Computed values

- Al2MgO4 spinel [#227]: r2SCAN+D3 cell volume per atom 9.3 Å³ per atom; vs lab value: volume 9.45 Å³/atom (diffraction)
- B2 GaRu [#221]: revPBE+D3 cell volume per atom 13.3 Å³ per atom; vs lab value: volume 13.64 Å³/atom (diffraction)
- tetragonal gamma-AlLiO2: DFT (r2SCAN) cell volume per atom 10.4 Å³ per atom; vs lab value: volume 10.52 Å³/atom (diffraction)
- La2O7Zr2 [#227]: revPBE+D3 cell volume per atom 14.3 Å³ per atom; vs lab value: volume 14.35 Å³/atom (diffraction)
- Ge3La5 [#193]: vdW-DF-cx cell volume per atom 29.2 Å³ per atom
- antifluorite K2S: vdW-DF3-opt2 cell volume per atom 32.9 Å³ per atom; vs lab value: volume 33.65 Å³/atom (diffraction)
- millerite (NiS) [R3m]: vdW-DF-cx cell volume per atom 13.4 Å³ per atom; vs lab value: volume 14.02 Å³/atom (diffraction)
- filled skutterudite LaRu4Sb12: DFT (r2SCAN) cell volume per atom 24.0 Å³ per atom
- cubic O8W2Zr [#198]: HSE06+D3 (remark: D3 may have made this false) cell volume per atom 17.4 Å³ per atom; vs lab value: volume 17.44 Å³/atom (diffraction)
- δ′-Al3Li: PBE0 cell volume per atom 16.2 Å³ per atom
- CsH2PO4 [P21/m]: rev-vdW-DF2 cell volume per atom 14.4 Å³ per atom; vs lab value: volume 14.67 Å³/atom (diffraction)
- rubidium-intercalated graphite (C8Rb): r2SCAN+D4 cell volume per atom 13.2 Å³ per atom
- Mn2Ta [#194]: PBE+D3 cell volume per atom 12.9 Å³ per atom; vs lab value: volume 13.26 Å³/atom (diffraction)
- paratellurite (O2Te): revTPSS cell volume per atom 14.8 Å³ per atom; vs lab value: volume 14.66 Å³/atom (diffraction)
- O3Rh2 [#167]: DFT-PBE cell volume per atom 10.8 Å³ per atom
- rocksalt AgF: PBE0 cell volume per atom 15.6 Å³ per atom; vs lab value: volume 14.89 Å³/atom (diffraction)
- NiPS3 [#12]: rVV10 cell volume per atom 18.9 Å³ per atom
- Rb2ZrF6 [P-3m1]: revTPSS cell volume per atom 18.2 Å³ per atom; vs lab value: volume 17.60 Å³/atom (diffraction)
- alpha-Bi2O3: DFT (LDA) cell volume per atom 15.7 Å³ per atom; vs lab value: volume 16.51 Å³/atom (diffraction)
- Cs2HgS8Sn3 [#19]: HSE06+D3 cell volume per atom 29.0 Å³ per atom; vs lab value: volume 30.25 Å³/atom (293 K, diffraction)
- Al3LiN4Sr [#2]: r2SCAN+D3 cell volume per atom 11.3 Å³ per atom
- GaN: r2SCAN-L cell volume per atom 11.6 Å³ per atom; vs lab value: volume 11.52 Å³/atom (diffraction)
- SrSeO4 [P21/c]: revTPSS cell volume per atom 14.8 Å³ per atom; vs lab value: volume 14.52 Å³/atom (diffraction)
- FeLa4Sb2Se10 [#57]: DFT-PBEsol cell volume per atom 24.2 Å³ per atom; vs lab value: volume 25.19 Å³/atom (293 K, diffraction)